formula  symmetry  case  experimental value  functional  remark  highest Γ-point phonon frequency [1/cm]
Y2SiTe  I41/amd  -  -  DFT-PBEsol  without LO-TO splitting  293
ZnH2CdO2Cl2  P3m1  -  -  DFT (LDA)  without LO-TO splitting  3542
MgMoO4  I41/amd  -  -  rVV10  without LO-TO splitting  921
Y2InSc2N5  I4mm  -  -  DFT-PBEsol  without LO-TO splitting  627
HgCd3MgSe5  R3m  -  -  DFT-PBEsol  without LO-TO splitting  292
InSbSnS  R3m  -  -  PET-OMat-S (machine-learned potential)  without LO-TO splitting  226
V2NbFe  Fm-3m  -  -  HISS  without LO-TO splitting  274
niobium pentoxide  C2/m  +1.6% uniaxial strain along [100]  unstrained Nb2O5 (N, C2/m): highest zone-centre phonon = 995 cm⁻¹ (298 K)  DFT-PBEsol  without LO-TO splitting  948
Mg3Te2S  Cc  at 0.5 GPa  -  DFT-r2SCAN  without LO-TO splitting  323
Al2Ga2N3As  Pmm2  -  -  DFT-r2SCAN  without LO-TO splitting  667
MoW3  Immm  on the lattice of TaW3  -  EAM (force field)  without LO-TO splitting  245
GaAgSi5  P4/mmm  -  -  DFT-PBEsol  without LO-TO splitting  290
aluminum antimonide  F-43m  +0.75% shear strain between [110] and [001]  unstrained AlSb (F-43m): highest zone-centre phonon = 319 cm⁻¹ (infrared reststrahlen reflectivity)  optB88-vdW  without LO-TO splitting  308
Ga2InN2As  P3m1  at 15 GPa  -  DFT-PBEsol  without LO-TO splitting  699
PbCd2S2Se  P1  on the lattice of Cd2HgS2Se  -  DFT-HSE06  without LO-TO splitting  269
CaZrHf2O7  C2  -1% biaxial strain in the (001) plane  -  DFT-PBEsol  without LO-TO splitting  850